PBE run on MnRu (P63/mmc) finished: net magnetic moment = 0.0 μB/atom
r2SCAN+rVV10 run on tetradymite-type Bi2Te2Se finished: net magnetic moment = 0.0 μB/atom
r2SCAN run on As4 Mg1 Mn5 (Aea2, orthorhombic) finished: net magnetic moment = 0.0 μB/atom
r2SCAN+rVV10 run on F3 O1 Pa1 (Pnma, orthorhombic) finished: net magnetic moment = 0.0 μB/atom
r2SCAN run on GdAu2 (Cmcm) finished: net magnetic moment = 2.5 μB/atom
r2SCAN+rVV10 run on Ba2 Sb1 Te4 Tl1 (C2/m, monoclinic) finished: net magnetic moment = 0.0 μB/atom
r2SCAN+rVV10 run on Ac1 Au1 Sn1 (F-43m, cubic) finished: net magnetic moment = 0.0 μB/atom
PBE run on Al4 Ho3 Pt4 (Immm, orthorhombic) (remark: 4f moments left out) finished: net magnetic moment = 0.0 μB/atom
PBE0 run on kotoite-type Mg3(BO3)2 finished: net magnetic moment = 0.0 μB/atom
r2SCAN run on FeB-type MnB (Pnma) finished: net magnetic moment = 1.0 μB/atom; vs measured: saturation moment per atom = 0.9153 μB (polycrystal, 96.2% dense, 5 K, SQUID magnetometry)
r2SCAN run on MnZn (Pmma) finished: net magnetic moment = 0.0 μB/atom
r2SCAN run on Au1 K1 Li2 O2 (Pnnm, orthorhombic) finished: net magnetic moment = 0.0 μB/atom
r2SCAN run on Se1 V2 (P4/nmm, tetragonal) (remark: the magnetic order is undecided) finished: net magnetic moment = 0.0 μB/atom
r2SCAN+U run on Li2MnSiO4 (Cmc21) finished: net magnetic moment = 0.0 μB/atom
r2SCAN run on N6 Na3 O2 Sc1 (C2/m, monoclinic) finished: net magnetic moment = 0.0 μB/atom
r2SCAN run on Eu2 F2 P1 (P-3m1, trigonal) (remark: the magnetic order is undecided) finished: net magnetic moment = 2.6 μB/atom
r2SCAN run on KNaLi2O2 (P4/nmm) finished: net magnetic moment = 0.0 μB/atom
r2SCAN run on Bi1 Pt1 Rb1 (P213, cubic) finished: net magnetic moment = 0.0 μB/atom
r2SCAN+rVV10 run on Na3SrNbO5 (C2/m) finished: net magnetic moment = 0.0 μB/atom
r2SCAN+U+rVV10 run on Br6 Tc1 V1 (P42/m, tetragonal) finished: net magnetic moment = 0.0 μB/atom
PBE run on cubic Laves phase LuCo2 (Fd-3m) finished: net magnetic moment = 0.6 μB/atom
r2SCAN+rVV10 run on Ga1 Te2 Tl1 (I4/mcm, tetragonal) finished: net magnetic moment = 0.0 μB/atom
r2SCAN run on Mn3 Ru1 (I4/mmm, tetragonal) finished: net magnetic moment = 1.0 μB/atom
r2SCAN run on Be2 F1 P1 (R-3m, rhombohedral) finished: net magnetic moment = 0.0 μB/atom